Formula  Space group  System  lab value  Functional  Remark  Result
Sb2SeTe2  Pm  nanosheet, 2 layers thick  -  PBE+D3(BJ)  doubtful  directional harmonic mean hole mass ⟨1/mh*⟩⁻¹ 0.226 mₑ
SrAlSi  P-6m2  Bi substituting for Si, 1 in 8  -  SCAN  -  N(E) within ~0.4 eV of EF 0.399 states/eV per atom
carborundum (SiC)  P63/mmc  neutral C vacancy defect (Vac_{C}), 48-atom supercell, Si-rich conditions  -  PBE+D3(BJ)  doubtful: it includes the strain energy of another functional's geometry  E_form 1.61 eV
ordered W0.5Mo0.5  Cmmm  (100) facet, thickness t = 11.0 Å  -  vdW-DF-cx  -  calculated band gap 0.00 eV
orthorhombic MnP  Pnma  (001) surface, 5.9 Å film  -  GGA-PBEsol  doubtful: it includes the strain energy of another functional's geometry  surface formation energy 2.39 J/m²
HfZrRu2Sb2  R3m  (11-20) surface, 8.8 Å film  -  GGA-PBEsol  -  work function 4.05 eV
ScNbO4  C2/c  -  ScNbO4 (P2/c): optical gap 4.8 eV (from a fit with excitons, not a Tauc plot, at room temperature, by diffuse reflectance, on a powder)  r²SCAN  -  calculated band gap 3.80 eV
In3AlGa2P3As3  Cm  -  -  GGA-PBEsol  doubtful: the gap is so narrow that the bands may be inverted  directional harmonic mean hole mass ⟨1/mh*⟩⁻¹ 0.076 mₑ
HgCd2SeTe2  I-4m2  -  -  MACE-MPA-0 (machine-learned potential)  -  mean atomic volume 34.6 Å³/atom
Mg3NiC4  Immm  -  -  GGA-PBE  -  N(E) within ~0.2 eV of EF 0.320 states/eV per atom
Nb2W2Mo  C2/m  (100) facet, thickness t = 19.4 Å  -  GGA-PBE  -  N(E) within ~0.2 eV of EF 0.576 states/eV per atom
NaCl-type barium monosulfide  -  -  static permittivity 11.3  GGA-PBEsol  -  static εr 14.9